Calculated properties

* La2Fe3Sn5 [I-42m]: r²SCAN volume 22.6 Å³/atom
* CaCuNiTe3 [P3]: r²SCAN volume 25.8 Å³/atom
* HfPdAuAl [#131], ISPIN = 1: r²SCAN volume 17.0 Å³/atom
* InWN3 [R3m]: r²SCAN volume 12.4 Å³/atom
* InAl2As3 [#44]: HSE06 volume 24.6 Å³/atom
* NbMo7Si16 [#123]: r²SCAN volume 13.5 Å³/atom
* Mo2CoAs3 [#166]: r²SCAN+rVV10 volume 15.3 Å³/atom
* MgAl2TiO6 [#33]: r²SCAN+rVV10 volume 9.8 Å³/atom
* TiTa2AgZnSn2Ge [P4bm]: r²SCAN volume 18.8 Å³/atom
* Ge2TeO6 [P-31m]: r²SCAN volume 10.9 Å³/atom
* In5Mo6O19 [P321]: r²SCAN volume 12.1 Å³/atom
* Ba2CrOsO6 [P63mc]: r²SCAN volume 13.5 Å³/atom
* thorium monocarbide [#63]: r²SCAN volume 19.4 Å³/atom; vs experiment: ThC (Fm-3m): volume 24.46 Å³/atom (diffraction)
* CrNi2Ir [#51]: r²SCAN volume 12.0 Å³/atom
* MoSbO4 [#109]: r²SCAN+U volume 12.0 Å³/atom
* Ba3YN3 [Pnma]: r²SCAN volume 23.0 Å³/atom
* BiSbF [#166]: r²SCAN+rVV10 volume 25.9 Å³/atom
* ZnNiFeGaO5 [#156]: r²SCAN+U volume 10.6 Å³/atom
* ZrAs2Se5 [#11]: r²SCAN+rVV10 volume 25.5 Å³/atom
* CuAlSnF7 [P1]: r²SCAN+rVV10 volume 12.1 Å³/atom
* KAuTe [#194]: optB86b-vdW volume 30.7 Å³/atom; vs experiment: volume 30.36 Å³/atom (diffraction)
* Al2TeS5 [P1]: r²SCAN+rVV10 volume 24.1 Å³/atom
* CaIrO3F [#60]: r²SCAN volume 12.3 Å³/atom
* Zn2AuInO4 [#160]: r²SCAN volume 13.2 Å³/atom
* CrVOI2 [#131]: r²SCAN volume 24.8 Å³/atom
* caesium germanium iodide [#19]: r²SCAN volume 44.2 Å³/atom; vs experiment: CsGeI3 (R3m): volume 42.79 Å³/atom (293 K, diffraction)
* Sn2WO4 [#132]: r²SCAN+rVV10 volume 17.5 Å³/atom
* Ag3B2 [#147]: r²SCAN volume 13.3 Å³/atom
* NaBrO3 [R3c]: r²SCAN volume 14.7 Å³/atom; vs experiment: NaBrO3 (P213): volume 15.09 Å³/atom (diffraction)
* Nb3MnP4 [#187]: r²SCAN+rVV10 volume 15.6 Å³/atom
* CuMg3SbF5 [P21]: r²SCAN+rVV10 volume 13.1 Å³/atom
* Ca2Nd2Cu3O8 [#139]: r²SCAN volume 12.2 Å³/atom